GGA-PBE gives GaAlAs2 in C222 (+3% biaxial strain parallel to (010)) a length of lattice vector a of 5.922 Å, a unit-cell edge length b of 16.78 Å, a c-axis length of 5.924 Å, a mass density of 4.173 g/cm3, an average nearest-neighbor distance of 2.514 Å and a min. As–1NN distance of 2.510 Å.
SCAN predicts that PdNiSn2 in Pmn21 has a mean density of states in a window of roughly ±0.2 eV centred on EF of 0.247 states/eV per atom.
DFT-LDA gives rock-salt tin monotelluride in Fm-3m an arithmetic mean of the Voigt and Reuss shear moduli of 32.84 GPa, an isotropic Young's modulus in the Voigt–Reuss–Hill (VRH) scheme of 81.03 GPa, a c11 of 146.3 GPa, a c12 of 2.92 GPa, a c44 of 18.28 GPa and a Poisson's ratio νH in the Hill approximation of 0.234. As measured, it has a shear modulus of 19.7 GPa (ultrasonic pulse echo), a Young's modulus of 51.2 GPa (ultrasonic pulse echo), a C11 of 109.3 GPa (298 K), a C12 of 2.1 GPa (298 K), a C44 of 9.7 GPa (rock salt, 293 K) and a Poisson's ratio of 0.267 (isotropic average of measured elastic constants).
HSE06@PBE gives In2SeS in P-3m1 a calculated lowest direct bandgap of 1.233 eV.
PET-OMat-S (machine-learned potential) gives W5Mo3 in R32 a K0 of 261 GPa.
GGA-PBE gives IrPtSi2 in Pmn21 (uniaxial [100] strain of +0.5%) a mean density of states in a window of roughly ±0.2 eV centred on EF of 0.134 states/eV per atom, a strain energy per atom of 0.247 meV per atom and a uniaxial tensile stress (negative in compression) of 1.053 GPa.
GGA-PBE gives Pb3SnSe4 in P4/mmm a length of lattice vector a of 4.363 Å, a c-axis length of 12.39 Å, a mass density of 7.436 g/cm3 and an average nearest-neighbor distance of 3.071 Å.
GGA-PBEsol gives InGaPAs in P3m1 (-0.5% biaxial strain parallel to (11-20)) a wavenumber of the lowest-lying optical phonon at the Brillouin zone centre (negative if imaginary) of 50.59 1/cm.
GGA-PBEsol predicts that anatase titania in I41/amd (+1% biaxial strain in (110), no Poisson relaxation) has a strain energy per atom of 2.448 meV per atom and an avg. in-plane stress (+ = tension) of 3.870 GPa.
GGA-PBE predicts that Ge2As2STe4 in Cm has a formation enthalpy of -0.02 eV atom⁻¹.
r2SCAN+D4 gives Hg4S3Te in I-42m (Fmm2 ordering) (remark: doubtful: it includes the strain energy of another functional's geometry) a formation enthalpy of -0.20 eV atom⁻¹.
DFT-LDA gives IrFeCoSi in F-43m a calculated band-gap energy of 0.00 eV.
GGA-PBEsol gives ZnN2H4S in P21 an elastic Debye temperature θD of 386.3 K.
DFT-LDA gives HgSnSe3 in P3m1 (uniaxial [11-20] strain of +2.4%) a mean density of states in a window of roughly ±0.2 eV centred on EF of 0.561 states/eV per atom, a strain energy per atom of 2.457 meV per atom and a uniaxial tensile stress (negative in compression) of 1.332 GPa.
GGA-PBE predicts that SnBi2Te4 in I-4m2 (at p = 2 GPa) has a relative change in volume ΔV/V0 of -4.835 %.
PBE+U predicts that Ti3In2MnO9 in C2/m has a length of lattice vector a of 18.29 Å, a unit-cell edge length b of 3.612 Å, a c-axis length of 12.97 Å and a lattice angle β of the conventional cell of 114.5 deg.
GGA-PBEsol gives ReTeMo2O12 in I4mm (remark: doubtful) a mean density of states in a window of roughly ±0.4 eV centred on EF of 0.222 states/eV per atom.
PBE+D3(BJ) gives W3PtS2Se6 in P3m1 (shear strain of +2.25% between the [1-100] and [0001] directions) an average nearest-neighbor distance of 2.500 Å, a min. Pt–1NN distance of 2.548 Å and a maximum distance from Pt to its first-shell neighbors of 2.560 Å.
GGA-PBE predicts that WMoO6 in Imma (uniaxial [001] strain of +1.2%) (remark: doubtful: the gap is so narrow that the bands may be crossed or inverted) has a calculated lowest direct bandgap of 0.143 eV.
PBE+U gives Gd2Pt3Ge2 in Pbam a highest spin moment of any atom of 6.890 μ_B.
GGA-PBEsol gives SnGe2N4 in Imma (-2% biaxial strain parallel to (001)) a cell volume per atom of 10.8 Å3/atom.
PBE+U predicts that Gd2Rh3Si5 in Ibam has a formation enthalpy of -0.95 eV atom⁻¹.
MACE-MPA-0 (machine-learned potential) predicts that FeCoNi in I4mm has a cell volume per atom of 11.3 Å3/atom.
GGA-PBEsol gives a freestanding sheet of tungsten disulphide (ε_biax = +1% in plane) a calculated band-gap energy of 1.79 eV.
GGA-PBEsol gives beta-bismuth trioxide a formation enthalpy of -1.27 eV atom⁻¹. In experiments on Bi2O3 (P21/c), the formation enthalpy is -577 kJ/mol (298 K).
TPSS gives Ta4WTiC6 in P3m1 a mean density of states in a window of roughly ±0.4 eV centred on EF of 0.323 states/eV per atom.
PBEsol+U predicts that spinel cadmium chromium sulfide (FM spin arrangement) has a magnetization M of 0.86 μ_B/atom. When CdCr2S4 (spinel, Fd-3m) is measured, the saturation moment per atom is 0.843 μB.
GGA-PBEsol predicts that CuCrSnS4 in Imma has a length of lattice vector a of 6.998 Å, a unit-cell edge length b of 7.245 Å, a c-axis length of 10.11 Å, a mass density of 4.696 g/cm3, an average nearest-neighbor distance of 2.331 Å and a min. Cr–1NN distance of 2.366 Å. When CuCrSnS4 (spinel, Fd-3m) is measured, the density is 4.587 g/cm³ (X-ray density).
GFN1-xTB (tight binding) gives GeSi5 in C2/m (+3.6% biaxial strain parallel to (100)) a strain energy per atom of 23.61 meV per atom and an avg. in-plane stress (+ = tension) of 4.426 GPa.
GGA-PBEsol predicts that Sr2RuSnO6 in I4/m (-1.6% biaxial strain parallel to (001)) has a magnetization M of 0.20 μ_B/atom.
GGA-PBE predicts that a freestanding sheet of VSn2PtS8 (ε_biax = +0.8% in plane) has a WF of 5.95 eV.
SevenNet-l3i5 (machine-learned potential) predicts that La2YScO6 in P3m1 has a wavenumber of the lowest-lying optical phonon at the Brillouin zone centre (negative if imaginary) of 50.34 1/cm.